TaWS₃Se [C2/m], atomically thin sheet, 1 ML; PBE+D3(BJ); enthalpy of formation: -0.83 eV per atom
Pb3SeTe2 [I4/mmm], (110) surface, 9.5 Å film; PBE0@PBE; valence band maximum below the vacuum level: 4.99 eV
CsOs₂O₆ [I4₁/amd], neutral Osᵢ, 36-atom host supercell; r2SCAN; largest host-atom relaxation distance: 0.755 angstrom
ZB GaAs, (110) slab, 10.0 Å slab; revTPSS (remark: doubtful: it includes the strain energy of another functional's geometry); surface energy σ: 0.61 J/m^2 [measured: surface energy = 0.87 J/m² ((110) face, fracture energy, fracture experiments)]
elpasolite Rb₂NaYF₆ [Fm3̄m], Zr_Y, 1 in every 4 substituted; PBEsol0; theoretical maximum gap around the Fermi energy: 7.374 eV; theoretical HOMO-LUMO energy gap ΔE_HL: 2.058 eV; net magnetic moment of the simulation cell (spin only): 1 μ_B; largest atomic spin magnetic moment: 0.753 μ_B
Ge₂SiN₄ [Cc], neutral Nᵢ, 28-atom host supercell; HSE06@PBE (remark: doubtful); theoretical maximum gap around the Fermi energy: 1.501 eV
ordered MoS₁.₅Te₀.₅ [P3m1], neutral V_Mo (next to 3 S and 3 Te), 24-atom host supercell; PBE+D3(BJ) (remark: doubtful: the moment doesn't fit the electron count, so bands are partly filled on this k-mesh); theoretical HOMO-LUMO energy gap ΔE_HL: 0.000 eV
FeS, Li_Fe in a sheet, 25% Li-doped; PBE (remark: doubtful); work function φ: 4.87 eV
Ti₄C₃N [Pm3̄m], Zr_Ti (next to 4 C and 2 N), 1 in every 16 substituted; LDA (remark: doubtful: it includes the strain energy of another functional's geometry); substitution energy: 0.56 eV
beta-GaSe [P63/mmc], sheet, 1 layer; PBE0@PBE; theoretical bandgap: 3.57 eV [measured: GaSe (P63/mmc): band gap = 3.0 eV (film, doped, 2 layers, 77 K, scanning tunnelling spectroscopy)]
ordered W₀.₂₅Mo₀.₇₅Te₂ [Imm2], neutral V_Te (site 4 of 4), 24-atom supercell, elemental reference states; PET-OMAD-S (machine-learned potential) (remark: doubtful: it includes the strain energy of another functional's geometry); E_f: 3.16 eV
In₂NP [Pmc2₁], (110) slab, 10.0 Å slab; WC; valence band maximum below the vacuum level: 5.11 eV
hcp Y, (112̄0) slab, 9.0 Å slab; LDA (remark: doubtful: it includes the strain energy of another functional's geometry); surface energy σ: 1.17 J/m^2
InGaSSe, atomically thin sheet; HSE06@PBE (remark: doubtful); valence band maximum below the vacuum level: 6.69 eV
TiO₂, (100) slab, thickness ≈ 12 Å, S substituted for the outermost O; PBEsol; mean nearest-neighbour (NN) spacing: 1.871 angstrom; thickness t measured between outermost atomic centres: 12.86 angstrom; nearest-neighbour distance from a substitution site to the rest of the slab: 2.289 angstrom
ordered In₀.₅Al₁.₅O₃ [Cm]; PBEsol+D3(BJ) (remark: doubtful: it includes the strain energy of another functional's geometry); enthalpy of formation: -2.66 eV per atom
BeZn₂S₃ [P3m1]; GLLB-SC; theoretical maximum gap around the Fermi energy: 4.514 eV; theoretical HOMO-LUMO energy gap ΔE_HL: 4.514 eV
Mg₃CTe [Pm3̄m], neutral V_C, 40-atom supercell, elemental reference states; PW91 (remark: doubtful: it includes the strain energy of another functional's geometry); E_f: 1.83 eV
WSeTe, neutral V_Te in a sheet, 36-atom host supercell; PBE (remark: doubtful); valence band maximum below the vacuum level: 5.29 eV
ordered In₀.₅Ga₀.₅S [P3m1]; MACE-MPA-0+D3(BJ) (machine-learned potential); volume: 24.2 Å^3/atom
CoAl [P4/mmm], with -0.5% equibiaxial strain applied parallel to (001); PBE (remark: doubtful); density of states within about 0.4 eV of the Fermi energy: 0.444 states/eV per atom
Ge2SnN4 [P21/m]; PBEsol; volume: 14.0 Å^3/atom
α-SnO [P4/nmm], sheet, 4 layers; LDA; EA: 4.07 eV [measured: SnO (P4/nmm): electron affinity = 3.8 eV (printed film about 4 nm thick, UPS)]
W₂MoS₄Se₂, atomically thin sheet; PBEsol; a: 3.186 angstrom; lattice parameter b: 16.55 angstrom; thickness t measured between outermost atomic centres: 3.299 angstrom
InGa₂As₃ [I4̄m2], (100) slab, 10.4 Å slab; rVV10; valence band maximum below the vacuum level: 4.89 eV
BaPbO3 [Imma], neutral O vacancy (5-fold site), 30-atom cell; PBE+D3(BJ) (remark: doubtful); net magnetic moment of the simulation cell (spin only): 0.294 μ_B; largest atomic spin magnetic moment: 0.060 μ_B
FeSb [P6₃/mmc], (112̄0) slab, 8.0 Å slab; PBE; magnetization M: 0.95 μB per atom
PbSnTe2 [R-3m], (11-20) surface, 4.6 Å film; HSE06; EA: 3.55 eV
ZrTiO4 [P21], (100) surface, 14.5 Å film; LDA; valence band maximum below the vacuum level: 7.54 eV
Be₅Zr [P6/mmm]; PBE; volume: 10.4 Å^3/atom
GaAl5P2As4 [Cm], (010) surface, 12.0 Å film; PBE; EA: 4.25 eV
hexagonal TaB₂, Pb_Ta, 1 in every 8 substituted; LDA; density of states within about 0.4 eV of the Fermi energy: 0.358 states/eV per atom